First-principles data

Formula, Space group, System, Method, Remark, Result, expt.
SrHfV2O8, C2/m, -1.5% uniaxial strain along [001], vdW-DF2, -, E_strained − E_unstrained 1.026 meV per atom; σ_uniaxial (tensile > 0) -1.211 GPa, -
MgCd3S2Te2, Pm, -, r2SCAN, -, D_calc 4.798 g/cm^3; avg. NN distance rNN 2.583 Å; lattice constant a 7.114 Å; unit cell dimension b 4.366 Å; cell length c 7.587 Å; angle β between the conventional lattice vectors a and c 90.19 deg, -
D1a WNi4, -, -, r2SCAN, -, density of states within about 0.2 eV of the Fermi energy 0.872 states/eV per atom; unscreened plasma energy averaged over polarisation directions 3.286 eV; c-axis unscreened plasma energy 3.978 eV; (ρλ)_avg over directions 12.15 10⁻¹⁶ Ω m²; resistivity–mean free path product in the basal plane 15.16 10⁻¹⁶ Ω m²; ρλ figure of merit for c-axis transport 8.701 10⁻¹⁶ Ω m², -
cubic lithium bismuthide, -, -, MACE-MPA-0 (machine-learned potential), -, cell volume per atom 19.0 Å³/atom, -
KIn4I5, "I4/m, tetragonal", -, WC, doubtful: it includes the strain energy of another functional's geometry, E_form -0.73 eV atom⁻¹, -
LiCuHgSnS4, I-4, -, HSE06, -, me* 0.19 mₑ, -
KAgCu2Br4, "I222, orthorhombic", -, optB88-vdW, -, me* 0.47 mₑ, -
strontium aluminate (SrAl2O4), "C2, monoclinic", +0.75% biaxial strain parallel to (010), r2SCAN, -, E_strained − E_unstrained 0.706 meV per atom; average in-plane stress (tensile positive) 1.096 GPa, -
CdZn2S2Se, "C222, orthorhombic", "+1.5% (001) biaxial strain, out-of-plane dimension fixed", HISS, -, calculated lowest direct band-gap energy E_dir 2.254 eV; E_strained − E_unstrained 4.678 meV per atom; average in-plane stress (tensile positive) 2.406 GPa, -
VP, I41md, on the lattice of WP, r2SCAN, -, lowest ω_opt(Γ) (< 0 if imaginary) 203.6 cm-1, -
Zn3In, "I4/mmm, tetragonal", -, PBEsol, -, calculated Eg 0.00 eV, -
CoZn, "Pm-3m, cubic", -, HSE06, doubtful, second-order elastic constant C11 -46.40 GPa; second-order elastic constant C12 150.9 GPa; second-order elastic constant C44 -152.4 GPa; maximum local spin moment 1.931 μB, -
Na2LiAlI4, "I4/mmm, tetragonal", -, HISS+SOC, -, Debye characteristic temperature from elastic data 162.8 K, -
Rb2K2CdP2, "R-3m, rhombohedral", -, r2SCAN, -, directionally averaged hole effective mass (harmonic mean) 2.023 mₑ, -
Sn2Pb2SSe3, "R3m, rhombohedral", -, HSE06, -, E_form -0.49 eV atom⁻¹, -
Ag2CdI4, P-42m, -, optB88-vdW, -, lowest ω_opt(Γ) (< 0 if imaginary) 10.10 cm-1, -
AgAl5, "P-1, triclinic", -, v2-sregTM, -, density of states within about 0.2 eV of the Fermi energy 0.331 states/eV per atom, -
AuCd, R-3m, -, LDA, -, cell volume per atom 17.7 Å³/atom, AuCd (Pm-3m): volume 18.30 Å³/atom (diffraction)
RbKS, "P4/nmm, tetragonal", -, SevenNet-0+D3(BJ) (machine-learned potential), -, cell volume per atom 33.0 Å³/atom, -
ZrTiSi2O8, "Immm, orthorhombic", -, r2SCAN, -, Voigt–Reuss–Hill shear modulus 143.9 GPa; E_Hill 364.6 GPa; Hill-averaged Poisson ratio 0.267; polycrystalline longitudinal sound velocity 9.918 km s⁻¹; S-wave velocity of the polycrystalline material 5.591 km s⁻¹, -
Mn3CrAl2B4, "Cm, monoclinic", -, PBEsol, -, D_calc 5.851 g/cm^3; avg. NN distance rNN 1.991 Å; lattice constant a 5.745 Å; unit cell dimension b 5.689 Å; cell length c 5.639 Å; angle β between the conventional lattice vectors a and c 104.7 deg, -
BaZrN2, "I-42d, tetragonal", -, GLLB-SC, -, me* 0.41 mₑ, -
Ag5SnSb, "P4/mmm, tetragonal", -, r2SCAN, -, D_calc 8.875 g/cm^3; avg. NN distance rNN 2.861 Å; lattice constant a 4.505 Å; cell length c 7.190 Å; mean first-shell distance at the Ag site 3.014 Å, -
NaCaP, P4/nmm, -, LDA, -, E_form -0.73 eV atom⁻¹, -